Simulation summary

According to r2SCAN meta-GGA, Ni15CuSi24 (P3m1, #156) has a K0 of 169 GPa.

According to r2SCAN meta-GGA, ZnInGaO4 (indium gallium zinc oxide) (Cmcm, #63) has a K0 of 169 GPa.

At the r2SCANh level, Ba4VN4 (P-1, #2) shows a magnetic moment per atom of 0.00 μB per atom.

At the r2SCAN+rVV10 level, CsCuPdS5 (P21/m, #11) shows a formation enthalpy of -0.56 eV atom⁻¹.

At the r2SCAN meta-GGA level, Sr4Al6WO16 (I-43m) shows a mass density of 3.65 g/cc, a decomposition energy (negative if stable) of 22 meV per atom and an atomisation energy per atom of 6.25 eV atom⁻¹.

According to r2SCAN meta-GGA, HfTi2Sn (Cmcm, #63) has an atomic volume of 19.2 Å3/atom.

At the r2SCAN meta-GGA level, Zn2SiSe4 (100) (I-42m, #121) shows an E_surf of 0.37 J/m2.

At the optB86b-vdW level, the (20-1) surface of Ta2PdS6 (C2/m) shows a WF of 5.73 eV.

According to r2SCAN meta-GGA, Sb8Se3 (R-3m, #166) has a magnetic moment per atom of 0.00 μB per atom.

According to r2SCAN meta-GGA, the (210) surface of TiVRe2 (Fm-3m) has an E_surf of 3.52 J/m2.

According to HSE06 hybrid DFT, Cr15Ta16O84(SeO4) (R3m) has a calculated Eg^SOC of 3.11 eV.

At the HSE06 hybrid DFT level, AgGa5S8 (P-42m, #111) shows an atomic volume of 22.2 Å3/atom.

According to HSE06 hybrid DFT, SrZnF4 (I41/a, #88) has an atomic volume of 14.7 Å3/atom. Measurements on it find a volume of 14.42 Å³/atom (diffraction).

According to HSE06 hybrid DFT, TaNbO5 (Pnma, #62) has a calculated minimum direct band gap of 3.99 eV, a calculated Eg^SOC of 3.97 eV, a mass density of 4.73 g/cc and a decomposition energy (negative if stable) of 60 meV per atom.

At the r2SCANh level, BiZn8Ga15Ge8N32 (I-4, #82) shows a magnetic moment per atom of 0.00 μB per atom.

At the vdW-DF3-opt2 level, SiSe (silicon monoselenide) (Pnma, #62) shows a formation enthalpy of -0.15 eV atom⁻¹.

According to r2SCAN+rVV10, the (100) surface of Cs2Ba2(CO3)3 (I213) has an E_surf of 0.54 J/m2.

According to r2SCAN meta-GGA, LiBa4CaSi8B4O28 (110) (Cm, #8) has an E_surf of 0.90 J/m2.

According to DFT (PBEsol), Sc2InC (P63/mmc) has a K0 of 90 GPa.

According to r2SCAN meta-GGA, NiAuIn (P63/mmc, #194) has a formation enthalpy of -0.07 eV atom⁻¹.

According to r2SCAN meta-GGA, ordered In0.5Al0.5N (Pna21, #33) has a mass density of 5.55 g/cc, a decomposition energy (negative if stable) of 14 meV per atom and an atomisation energy per atom of 4.74 eV atom⁻¹.

According to r2SCAN meta-GGA, Mn10Si3Sb3 (P-62m, #189) has a K0 of 94 GPa.

According to r2SCAN meta-GGA, MgTeO4 (001) (P21/c, #14) has an E_surf of 1.16 J/m2.

According to r2SCAN+rVV10, MnNi4 (I4/m, #87) has a mass density of 8.76 g/cc, a decomposition energy (negative if stable) of 55 meV per atom, an atomisation energy per atom of 4.73 eV atom⁻¹ and a density of states at the Fermi level of 0.73 per eV per atom.